Relaxed structures from a DFT study of C on Y's site in Y3Al5O12 (Ia-3d)

They can include metastable forms and reference structures, such as a clean host or a free molecule. Learned potentials proposed many of the starting structures, and made any amorphous part.

A periodic cell (Al20CO48Y11, charge -4, net moment 1 μB), relaxed in DD-RSH-CAM with forces of up to 0.18 eV/Å left:
80
Lattice="6.0052 6.0052 -6.0052 6.0052 6.0052 6.0052 6.0052 -6.0052 -6.0052" pbc="T T T"
O 11.586 0.672 -10.417
Al 10.534 0.024 -9.229
O 13.286 2.591 -8.655
O 9.383 1.225 -8.552
Al 12.085 3.04 -7.532
O 8.473 3.314 -7.281
O 7.787 -0.385 -6.799
O 10.55 -0.48 -6.551
O 6.656 -4.222 -6.472
O 11.541 1.833 -6.371
O 12.642 4.232 -6.356
Al 6.081 -0.012 -6.061
Y 9.144 1.395 -6.134
Al 9.054 4.466 -6.085
Y 15.023 4.518 -6.071
Al 9.011 -1.473 -6.018
O 6.679 1.789 -5.69
O 7.842 5.608 -5.684
O 13.832 6.399 -5.462
O 8.384 -2.723 -4.877
O 9.649 3.333 -4.866
O 14.484 2.664 -4.827
O 9.175 -0.313 -4.692
Y 6.102 -3.114 -4.511
Al 6.078 3.001 -4.537
Y 12 3.048 -4.525
O 6.422 -0.597 -4.287
O 11.647 5.438 -4.253
O 12.32 0.552 -4.236
O 15.343 4.813 -3.717
O 9.521 7.308 -3.715
O 4.835 2.427 -3.406
O 7.25 3.52 -3.404
O 13.226 8.404 -3.399
Al 7.694 -0.048 -3.201
O 8.662 1.387 -3.238
Y 13.504 6.007 -3.054
Y 4.6 0.002 -3.041
Al 3.035 3.003 -3.03
Al 9.001 3.104 -2.996
Al 10.441 6.023 -3.044
Y 10.469 0.082 -2.937
O 4.836 -2.427 -2.66
O 10.884 2.432 -2.661
O 13.244 3.603 -2.713
O 2.662 1.183 -2.538
O 9.531 4.728 -2.366
O 8.705 -1.24 -2.328
O 6.439 0.497 -1.886
O 11.635 6.604 -1.837
C 5.428 5.382 -1.674
Y 6.148 3.034 -1.557
Al 12.074 3.027 -1.537
Y 12.029 9.004 -1.545
O 3.509 3.286 -1.24
O 9.697 8.633 -1.222
O 8.416 2.729 -1.131
O 4.281 -0.395 -0.644
O 10.229 0.383 -0.637
O 11.498 4.195 -0.367
O 7.975 6.385 -0.367
Al 6.056 0.011 -0.084
Y 9.118 4.536 -0.089
Al 0.081 -0.006 -0.032
Y 3.021 1.46 0.031
Al 9.039 1.53 -0.026
Al 6.305 6.014 -0.006
Al 9.154 7.54 0.029
O 5.497 1.797 0.27
O 11.456 10.201 0.326
O 6.688 4.205 0.428
O 10.357 6.397 0.592
O 9.627 2.669 1.176
Al 6.021 2.981 1.465
O 8.694 4.786 2.406
O 4.826 3.609 2.58
Al 3.026 2.968 2.945
Al 9.048 3.001 2.945
Al 7.519 5.973 2.951
O 6.372 5.379 4.147

A periodic cell (Al20CO48Y11, charge -5), relaxed in DD-RSH-CAM with forces of up to 0.12 eV/Å left:
80
Lattice="6.0052 6.0052 -6.0052 6.0052 6.0052 6.0052 6.0052 -6.0052 -6.0052" pbc="T T T"
O 11.574 0.682 -10.433
Al 10.598 0.022 -9.163
O 13.286 2.601 -8.651
O 9.382 1.228 -8.548
Al 12.081 3.045 -7.529
O 8.472 3.311 -7.278
O 7.784 -0.391 -6.808
O 6.663 -4.22 -6.475
O 10.52 -0.522 -6.487
O 11.499 1.873 -6.358
O 12.651 4.228 -6.346
Y 9.184 1.373 -6.164
Al 6.084 -0.018 -6.063
Al 9.046 4.456 -6.074
Y 15.032 4.528 -6.062
Al 9.026 -1.472 -6.014
O 6.665 1.786 -5.693
O 7.834 5.604 -5.686
O 13.835 6.407 -5.475
O 8.394 -2.729 -4.87
O 9.642 3.327 -4.853
O 14.493 2.682 -4.827
O 9.092 -0.299 -4.667
Y 6.099 -3.115 -4.51
Al 6.074 3 -4.534
Y 11.991 3.046 -4.524
O 6.409 -0.607 -4.294
O 12.303 0.568 -4.256
O 11.653 5.443 -4.256
O 15.351 4.831 -3.711
O 9.517 7.302 -3.705
O 4.825 2.409 -3.422
O 7.261 3.503 -3.42
O 13.228 8.399 -3.396
Al 7.701 -0.067 -3.215
O 8.669 1.375 -3.17
Y 13.527 6.006 -3.06
Y 4.6 0.006 -3.044
Y 10.467 0.084 -2.951
Al 3.04 3.015 -3.031
Al 8.992 3.099 -2.977
Al 10.449 6.022 -3.043
O 4.834 -2.428 -2.661
O 10.891 2.434 -2.655
O 13.24 3.611 -2.722
O 2.652 1.18 -2.56
O 9.533 4.733 -2.365
O 8.72 -1.254 -2.323
O 6.435 0.423 -1.897
O 11.64 6.603 -1.84
C 5.525 5.321 -1.714
Y 6.103 3.113 -1.557
Al 12.083 3.031 -1.538
Y 12.034 8.998 -1.547
O 3.464 3.256 -1.239
O 9.709 8.634 -1.218
O 8.428 2.751 -1.124
O 4.273 -0.404 -0.635
O 10.234 0.39 -0.649
O 11.499 4.191 -0.369
O 7.975 6.418 -0.344
Al 6.059 0.013 -0.098
Y 9.081 4.551 -0.074
Al 6.272 6.043 -0.103
Al 0.075 -0.001 -0.035
Y 3.025 1.455 0.033
Al 9.042 1.541 -0.036
Al 9.166 7.551 0.041
O 5.488 1.798 0.271
O 11.458 10.202 0.32
O 6.727 4.212 0.46
O 10.359 6.393 0.589
O 9.626 2.673 1.178
Al 6.032 2.983 1.458
O 8.695 4.783 2.41
O 4.828 3.604 2.574
Al 3.028 2.968 2.948
Al 9.05 2.998 2.946
Al 7.508 5.976 2.918
O 6.373 5.382 4.133

A periodic cell (Al20CO48Y11, charge -3), relaxed in DD-RSH-CAM with forces of up to 0.18 eV/Å left:
80
Lattice="6.0052 6.0052 -6.0052 6.0052 6.0052 6.0052 6.0052 -6.0052 -6.0052" pbc="T T T"
O 11.392 0.608 -10.381
Al 8.996 -3.009 -8.995
Al 10.578 -0.031 -9.009
O 13.282 2.769 -8.534
O 9.381 1.186 -8.437
Al 11.993 3.082 -7.467
O 8.449 3.295 -7.249
O 7.817 -0.356 -6.61
O 6.584 -4.244 -6.451
O 11.416 1.825 -6.371
O 12.575 4.25 -6.29
Al 9.025 4.47 -6.074
Al 9.038 -1.488 -6.017
Al 6.015 -0.027 -5.977
Y 9.021 1.485 -6.013
Y 15.027 4.524 -5.965
O 7.752 5.541 -5.751
O 6.595 1.794 -5.688
O 10.218 -0.344 -5.383
O 13.815 6.365 -5.378
O 8.466 -2.559 -4.766
O 14.423 2.668 -4.791
O 9.613 3.373 -4.821
Al 5.998 2.968 -4.51
Y 12.004 2.995 -4.484
Y 6.159 -3.27 -4.437
O 6.39 -0.486 -4.194
O 12.344 0.634 -4.183
O 11.613 5.449 -4.192
C 7.98 6.89 -3.751
O 8.679 1.217 -3.625
O 15.363 4.775 -3.569
O 9.357 7.18 -3.628
O 4.766 2.406 -3.371
O 7.208 3.369 -3.368
O 13.194 8.395 -3.356
Al 8.984 -2.833 -2.959
Y 4.508 -0.013 -3.008
Al 7.521 0.059 -2.99
Y 10.517 0.064 -2.996
Al 8.969 3.031 -2.995
Y 13.518 6.006 -2.996
Al 10.453 5.912 -2.943
O 4.791 -2.429 -2.647
O 10.806 2.385 -2.641
O 13.185 3.612 -2.639
O 2.618 1.204 -2.456
O 8.696 -1.104 -2.37
O 9.515 4.649 -2.294
O 6.37 0.572 -1.773
O 11.624 6.567 -1.787
O 5.495 5.33 -1.69
Al 11.981 3.021 -1.488
Y 6.007 3.097 -1.526
Y 12.003 9.009 -1.509
O 8.394 2.604 -1.193
O 3.529 3.335 -1.204
O 9.609 8.662 -1.197
O 10.188 0.361 -0.655
O 4.229 -0.374 -0.605
O 7.791 6.366 -0.365
O 11.487 4.183 -0.28
Y 9 4.522 -0.056
Al 5.984 0.03 0.016
Y 2.881 1.466 0.037
Al 9.017 1.498 0.017
Al 6.026 6.006 -0.046
Al 9.003 7.513 0.017
Al 11.999 11.976 0.011
O 5.426 1.796 0.355
O 6.591 4.203 0.4
O 11.377 10.178 0.36
O 10.241 6.382 0.586
O 9.53 2.667 1.203
Al 5.994 2.985 1.499
O 8.642 4.79 2.448
O 4.774 3.547 2.643
Al 9.027 2.98 2.975
Al 7.487 5.993 2.993
O 6.309 5.347 4.142
